Within DFT-r2SCAN, PbF₂ in Fm3̄m is found to have a volume of 17.3 Å³/atom. Experiment gives it a volume of 18.02 Å³/atom (diffraction). LuFeO₃ orthoferrite was studied in r2SCAN+rVV10, where its lattice constant a equals 5.544 Å, its lattice constant b equals 7.526 Å and its lattice constant c equals 5.170 Å. Measurements on LuFeO3 (Pnma) find a = 5.547, b = 7.565, c = 5.213 Å (diffraction, on the paper's own axes). Within HSEsol, ScAlO₃ perovskite in Pnma is found to have a formation energy of -3.54 eV/atom. Within G₀W₀@r2SCAN, rock-salt CaSe in Fm-3m (on the r2SCAN+rVV10 structure) is found to have a calculated least direct gap of 5.03 eV. Measurements on it find a smallest direct gap of 4.9 eV. alpha-BiTaO₄ (r²SCAN-relaxed geometry) was studied in G₀W₀@PBE, where its calculated band gap equals 4.42 eV. In experiments on BiTaO4 (phase not stated), the band gap is 2.7 eV. NaBaP3O9 in P212121 was studied in rev-vdW-DF2, where its lattice constant a equals 5.759 Å, its lattice constant b equals 11.096 Å and its lattice constant c equals 12.319 Å. In experiments on it, a = 5.785, b = 11.055, c = 12.278 Å (diffraction, on the paper's own axes). Within vdW-DF2, Gd₅Si₃ in P6₃/mcm is found to have a volume of 27.3 Å³/atom. Measurements on it find a volume of 25.19 Å³/atom (diffraction). Within SCAN, CsMnBr₃ in P6₃/mmc is found to have a lattice constant a of 7.642 Å and a lattice constant c of 6.438 Å. Experimentally, it has a = 7.618, c = 6.519 Å (powder X-ray diffraction). Ba₃GeS₅ in Pnma was studied in DFT-PBEsol, where its formation energy equals -1.66 eV/atom. Within RPBE, In4(P2S6)3 in P21/c (remark: it relaxed far from the starting structure) is found to have a volume of 30.4 Å³/atom. When In4(P2S6)3 (P21/c) is measured, the volume is 22.39 Å³/atom (diffraction). Na₂W₂O₇ in Cmce was studied in HSE06, corrected for spin-orbit coupling, where its calculated band gap equals 5.38 eV. Within vdW-DF-cx, EuPO4 in P21/c is found to have a spin moment of Eu of 6.07 μB. γ-CuBr in F-43m was studied in HSE06+D3, where its electronic permittivity equals 4.30. When it is measured, the electronic permittivity is 4.08 (square of refractive index). tetragonal LaC2 in I4/mmm was studied in r2SCANh, where its volume equals 17.1 Å³/atom. Measurements on it find a volume of 16.95 Å³/atom (diffraction). Within DFT-r2SCAN, Cs₂AgBiCl₆ double perovskite in Fm3̄m is found to have a volume of 31.6 Å³/atom. Experiment gives it a volume of 31.43 Å³/atom (293 K, diffraction). Sm4GaSbS9 in Aea2 was studied in vdW-DF2, where its formation energy equals -1.69 eV/atom.